According to PET-OMAD-S (machine-learned potential), AlCu (Pm-3m) (remark: without LO-TO splitting) has a highest optical phonon frequency at Γ of 250 cm⁻¹.

According to DFT-PBE, Cd2ZnS2Se (P3m1) (+3.6% uniaxial strain along [11-20]) (remark: without LO-TO splitting) has a highest optical phonon frequency at Γ of 300 cm⁻¹.

According to PBE+D3(BJ), ice VIII (dihydrogen monoxide) (+1% equibiaxial strain in (001), other strain components zero) (remark: without LO-TO splitting) has a highest optical phonon frequency at Γ of 3454 cm⁻¹. In the lab, unstrained H2O (I41/amd) shows a highest zone-centre phonon of 3477 cm⁻¹ (powder, 100 K, Raman scattering).

According to PET-OMAD-S (machine-learned potential), fluorite-type LaH2 (Fm-3m) (+1.5% uniaxial strain along [001]) (remark: without LO-TO splitting) has a highest optical phonon frequency at Γ of 849 cm⁻¹.

At the GFN1-xTB (tight binding) level, Ga3AlPAs3 (Pm) (remark: without LO-TO splitting) shows a highest optical phonon frequency at Γ of 379 cm⁻¹.

At the DFT (r2SCAN) level, BaSe3 (P-421m) (remark: without LO-TO splitting) shows a highest optical phonon frequency at Γ of 253 cm⁻¹.

At the SevenNet-l3i5 (machine-learned potential) level, NbTaP₂ (#44) (biaxially strained by -0.8% in the (001) plane) (remark: without LO-TO splitting) shows a highest optical phonon frequency at Γ of 329 cm⁻¹.

According to SevenNet-0 (machine-learned potential), TaSbS₅ (#107) (remark: without LO-TO splitting) has a highest optical phonon frequency at Γ of 454 cm⁻¹.

At the PET-OMAD-S+D3(BJ) (machine-learned potential) level, GaSc₄Y₂N₇ (#107) (remark: without LO-TO splitting) shows a highest optical phonon frequency at Γ of 690 cm⁻¹.

According to MACE-MPA-0 (machine-learned potential), Ge2SnC3 (P3m1) (remark: without LO-TO splitting) has a highest optical phonon frequency at Γ of 868 cm⁻¹.

At the GFN1-xTB (tight binding) level, wurtzite indium mononitride (+1% equibiaxial strain in (112̄0), other strain components zero) (remark: without LO-TO splitting) shows a highest optical phonon frequency at Γ of 423 cm⁻¹. As measured, InN (F-43m) has a highest zone-centre phonon of 457 cm⁻¹ (film, Raman scattering).

At the MACE-MPA-0 (machine-learned potential) level, CoPt2Si6 (Immm) (remark: without LO-TO splitting) shows a highest optical phonon frequency at Γ of 343 cm⁻¹.

According to SevenNet-l3i5+D3(BJ) (machine-learned potential), RbTlO (P4/nmm) (remark: without LO-TO splitting) has a highest optical phonon frequency at Γ of 502 cm⁻¹.

At the MACE-MPA-0 (machine-learned potential) level, Pt₂Co₃Mo₅ (#123) (remark: without LO-TO splitting) shows a highest optical phonon frequency at Γ of 219 cm⁻¹.

According to PET-OMat-S (machine-learned potential), W₂Ta₃C₅ (#166) (remark: without LO-TO splitting) has a highest optical phonon frequency at Γ of 657 cm⁻¹.

According to DFT (r2SCAN), rock-salt scandium monoselenide (#225) (remark: without LO-TO splitting) has a highest optical phonon frequency at Γ of 238 cm⁻¹.